Compound & Symmetry & lab value & Theory & Result \\
\hline
Ta & Im-3m & Poisson's ratio = 0.342 (fiber), longitudinal speed of sound = 4.16 km/s (polycrystal), transverse speed of sound = 2036 m/s (293 K), Debye temperature = 230 K (bcc, calorimetric) & optB88-vdW & polycrystalline Poisson's ratio ν (Hill average) 0.350; isotropic aggregate V$_P$ 4.133 km/s; speed of sound (shear waves, polycrystal) 1.987 km/s; elastic-constant Debye temperature T$_D$ 253.2 K \\
body-centered cubic W & - & Poisson's ratio = 0.27 (polycrystal, 298 K, typical value, isotropic), longitudinal speed of sound = 5.2 km/s (298 K), transverse speed of sound = 2.88 km/s, Debye temperature = 388 K (calorimetric) & PBEsol & polycrystalline Poisson's ratio ν (Hill average) 0.293; isotropic aggregate V$_P$ 5.251 km/s; speed of sound (shear waves, polycrystal) 2.843 km/s; elastic-constant Debye temperature T$_D$ 377.1 K \\
TaFe & #221 & - & PBEsol & polycrystalline Poisson's ratio ν (Hill average) 0.362; isotropic aggregate V$_P$ 4.898 km/s; speed of sound (shear waves, polycrystal) 2.280 km/s; elastic-constant Debye temperature T$_D$ 318.2 K \\
MnFeRh$_2$ & #225 & - & PBEsol & polycrystalline Poisson's ratio ν (Hill average) 0.295; isotropic aggregate V$_P$ 5.743 km/s; speed of sound (shear waves, polycrystal) 3.096 km/s; elastic-constant Debye temperature T$_D$ 434.5 K \\
Li$_6$MnCl$_8$ & #225 & - & MACE-MPA-0 (machine-learned potential) & polycrystalline Poisson's ratio ν (Hill average) 0.265; isotropic aggregate V$_P$ 5.178 km/s; speed of sound (shear waves, polycrystal) 2.930 km/s; elastic-constant Debye temperature T$_D$ 364.2 K \\
cubic perovskite BaNbO$_3$ & - & - & PBE & polycrystalline Poisson's ratio ν (Hill average) 0.277; isotropic aggregate V$_P$ 6.604 km/s; speed of sound (shear waves, polycrystal) 3.668 km/s; elastic-constant Debye temperature T$_D$ 504.8 K \\
fcc Cu & - & Poisson's ratio = 0.35 (298 K), longitudinal speed of sound = 4760 m/s (298 K, annealed), transverse speed of sound = 2300 m/s, or 2.3 km/s (fcc), Debye temperature = 315 K (fcc, 298 K) & PBEsol & polycrystalline Poisson's ratio ν (Hill average) 0.340; isotropic aggregate V$_P$ 5.121 km/s; speed of sound (shear waves, polycrystal) 2.520 km/s; elastic-constant Debye temperature T$_D$ 374.8 K \\
Pd & #225 & Poisson's ratio = 0.39 (fcc), longitudinal speed of sound = 4540 m/s (fcc, 293 K), transverse speed of sound = 1900 m/s, or 1.9 km/s (fcc), Debye temperature = 274 K (compiled low-temperature limit) & PBE & polycrystalline Poisson's ratio ν (Hill average) 0.385; isotropic aggregate V$_P$ 4.416 km/s; speed of sound (shear waves, polycrystal) 1.911 km/s; elastic-constant Debye temperature T$_D$ 258.9 K \\
rock-salt EuO & - & Debye temperature = 353 K & PBE & polycrystalline Poisson's ratio ν (Hill average) 0.231; isotropic aggregate V$_P$ 4.591 km/s; speed of sound (shear waves, polycrystal) 2.714 km/s; elastic-constant Debye temperature T$_D$ 353.7 K \\
cubic ZrC & - & Poisson's ratio = 0.196 (cubic, 293 K, polycrystal average from single-crystal data), longitudinal speed of sound = 8.24 km/s (298 K), Debye temperature = 617 K (NaCl type, 298 K, diffraction, X-ray Debye-Waller factors) & PBEsol & polycrystalline Poisson's ratio ν (Hill average) 0.210; isotropic aggregate V$_P$ 8.307 km/s; speed of sound (shear waves, polycrystal) 5.035 km/s; elastic-constant Debye temperature T$_D$ 709.2 K \\
diamond-cubic Ge & - & Poisson's ratio = 0.279, longitudinal speed of sound = 5.41 km/s, transverse speed of sound = 3.207 km/s (cubic, 0 K), Debye temperature = 370 K (diamond, 0 K) & PBE & polycrystalline Poisson's ratio ν (Hill average) 0.201; isotropic aggregate V$_P$ 4.860 km/s; speed of sound (shear waves, polycrystal) 2.974 km/s; elastic-constant Debye temperature T$_D$ 338.6 K \\
Na2TaNbO6 & Fm-3m & - & MACE-MPA-0 (machine-learned potential) & polycrystalline Poisson's ratio ν (Hill average) 0.270; isotropic aggregate V$_P$ 7.629 km/s; speed of sound (shear waves, polycrystal) 4.286 km/s; elastic-constant Debye temperature T$_D$ 607.7 K \\
CoNi$_3$Al$_4$ & #229 & - & PBEsol & polycrystalline Poisson's ratio ν (Hill average) 0.315; isotropic aggregate V$_P$ 6.690 km/s; speed of sound (shear waves, polycrystal) 3.479 km/s; elastic-constant Debye temperature T$_D$ 511.6 K \\
CsCl-type ScAl & - & - & r²SCAN & polycrystalline Poisson's ratio ν (Hill average) 0.257 \\
K$_6$MnCl$_8$ & #225 & - & PET-OMat-S (machine-learned potential) & polycrystalline Poisson's ratio ν (Hill average) 0.268; isotropic aggregate V$_P$ 3.796 km/s; speed of sound (shear waves, polycrystal) 2.136 km/s; elastic-constant Debye temperature T$_D$ 220.8 K \\
HgMnO$_3$ & #221 & - & r²SCAN & polycrystalline Poisson's ratio ν (Hill average) 0.309; isotropic aggregate V$_P$ 5.811 km/s; speed of sound (shear waves, polycrystal) 3.053 km/s; elastic-constant Debye temperature T$_D$ 462.2 K \\